DFT results

L21 Co₂CrSi / DFT (PBEsol) / formation energy per atom: -0.4 eV/atom
GeSb₂Te₄, two-dimensional structure / DFT (PBEsol) / directionally averaged hole effective mass (harmonic mean): 0.283 m_0
SrRuO3 [I4/mcm], -1.2% biaxial strain in the (001) plane / DFT (PBE) / a: 5.487 angstrom / c: 8.113 angstrom / ρ: 6.436 g/cm³ / average nearest-neighbor distance: 2.104 angstrom / minimum first-shell coordination distance d_min of Sr: 2.555 angstrom / longest center-to-vertex distance in the Sr coordination polyhedron: 3.086 angstrom [observed: unstrained SrRuO3 (orthorhombic, Pnma): density = 6.484 g/cm³]
Co-Ni compound CoNi [P4/mmm] / DFT (r2SCAN) / electronic DOS in a window of about ±0.2 eV centered on the Fermi energy: 0.941 states/eV per atom / spin polarisation in the vicinity of the Fermi level: -73.64 % / highest spin magnetic moment among all atomic sites: 1.901 Bohr magnetons [observed: CoNi (alloy, Fm-3m): ordered moment = 1.8 μB (for Co, neutron diffuse scattering)]
Pb4SSeTe2 [R3m], +2% biaxial strain in the (0001) plane / DFT-LDA / strain perpendicular to the (0001) plane: -2.273 %
tantalum tungsten molybdenum arsenide (TaWMoAs₃) [Amm2] / DFT (r2SCAN) / electronic DOS in a window of about ±0.2 eV centered on the Fermi energy: 0.493 states/eV per atom
hafnium niobium nitride (HfNbN₂) [C2] / DFT (PBEsol) / V/N: 11 Å³ per atom
B2 AlRu [Pm3̄m], +2.4% biaxial strain in (001), no Poisson relaxation / WC / electronic DOS in a window of about ±0.2 eV centered on the Fermi energy: 0.822 states/eV per atom / Fermi velocity averaged over the Fermi surface: 5.384 10⁵ m/s
calcium lead zirconium oxide (Ca₂PbZrO₆) [Fm3̄m] / HSE06@PBE / theoretical smallest direct gap: 4.524 eV
Ge₅Si₇ [P3m1] / GFN1-xTB (tight binding) / bulk modulus B: 78 GPa
Ti7Cu3Al4 [P4mm] / DFT (PBEsol) / electronic DOS in a window of about ±0.4 eV centered on the Fermi energy: 0.976 states/eV per atom / highest spin magnetic moment among all atomic sites: 0.000 Bohr magnetons
CGe₃Si₂Ta₂ [Cmm2], at p = 12 GPa / DFT (PBE) / electronic DOS in a window of about ±0.4 eV centered on the Fermi energy: 0.392 states/eV per atom
AlGeO₈SiTa [I4̄m2], (001) plane strained biaxially by +0.5% / DFT-LDA / V/N: 10 Å³ per atom
tungsten tantalum sulfide (WTaS₄) [P3̄m1] / PBE+D3(BJ) / ρ: 7.538 g/cm³ / average nearest-neighbor distance: 2.436 angstrom / a: 3.227 angstrom / c: 24.08 angstrom / average nearest-neighbor distance at the 6-coordinate Ta site: 2.450 angstrom
zinc selenide (ZnSe) [P4/nmm] / r²SCAN+D3(BJ) / lowest optical phonon frequency at Γ (imaginary shown as negative): 85.76 cm⁻¹
ordered W₀.₅Mo₀.₅Te₂, two-dimensional structure / DFT (PBE) / theoretical smallest direct gap: 1.069 eV
ZrCoGe2Si2 [R3m] / WC / theoretical band gap E_g: 0.0 eV
face-centered cubic Ti / DFT (PBEsol) / stiffness matrix element C44: 59.84 GPa / ν_H: 0.355 / polycrystalline longitudinal elastic wave velocity v_l: 5.908 km s⁻¹ / isotropic aggregate V_S: 2.801 km s⁻¹ / elastic Debye temperature θ_D: 367.5 K [observed: Ti (P63/mmc): longitudinal speed of sound = 5.99 km/s (298 K), transverse speed of sound = 3.12 km/s (at room temperature); Ti (hcp, P63/mmc): Poisson's ratio = 0.34; Ti (hexagonal, P63/mmc): Debye temperature = 426 K (approximate)]
rhenium germanide (ReGe₂) [I4/mmm] / PET-MAD-S 1.6 (machine-learned potential) (remark: without LO-TO splitting) / highest Γ-point phonon frequency: 244 cm⁻¹
AsBa₂O₆V [P4/mmm], fixed Ba₂SbVO₆ cell / DFT (PBE) / average nearest-neighbor distance: 2.151 angstrom / average nearest-neighbor distance at the 6-coordinate As site: 2.126 angstrom
orthorhombic CaHfO3 [Pnma], +1% biaxial strain in the (100) plane / DFT-LDA / longest center-to-vertex distance in the Hf coordination polyhedron: 2.074 angstrom / strain perpendicular to the (100) plane: -0.687 %
indium gallium aluminum selenide (InGaAl₂Se₆) [R3] / BLYP (remark: doubtful) / electronic DOS in a window of about ±0.2 eV centered on the Fermi energy: 0.013 states/eV per atom
C₂N₃Ti₅ [R3̄m] / DFT (r2SCAN) / electronic DOS in a window of about ±0.2 eV centered on the Fermi energy: 0.312 states/eV per atom
chromium iron cobalt oxide (Cr₂FeCoO₆) [R3], (112̄0) plane strained biaxially by +1% / DFT (PBEsol) / total magnetic moment per atom: 1.1 μB/atom
ordered Sn₀.₂₅Ge₀.₇₅ [P3̄m1], (0001) plane strained biaxially by +1.6% / DFT-LDA / V/N: 25 Å³ per atom
ReSe₄Te₄W₃ [P3m1] / DFT (r2SCAN) / total magnetic moment per atom: 0.1 μB/atom
tantalum molybdenum platinum selenide (TaMoPt₂Se₈) [P6̄m2] / DFT-LDA / theoretical band gap E_g: 0.0 eV
Hf2SnSiO8 [P-1], -0.5% biaxial strain in the (010) plane / DFT (PBEsol) / a: 4.668 angstrom / unit-cell parameter b: 5.524 angstrom / c: 5.514 angstrom / ρ: 7.938 g/cm³ / average nearest-neighbor distance: 1.903 angstrom / minimum first-shell coordination distance d_min of O: 1.801 angstrom
strontium hafnium tin oxide (Sr₂HfSnO₆) [P4/m] / HSE06@PBE / theoretical smallest direct gap: 5.737 eV
ordered AuGa₀.₅Al₁.₅ [Pmmm] / DFT (PBEsol) / electronic DOS in a window of about ±0.2 eV centered on the Fermi energy: 0.388 states/eV per atom
yttrium scandium indium nitride (YScInN₃) [P3m1], ε_[0001] = -3%, uniaxial / DFT (PBEsol) / directionally averaged hole effective mass (harmonic mean): 0.584 m_0 / strain energy: 10.89 meV per atom / uniaxial stress (+ tensile, − compressive): -8.875 GPa
Fe7Co [Im-3m] / DFT (r2SCAN) / total magnetic moment per atom: 2.5 μB/atom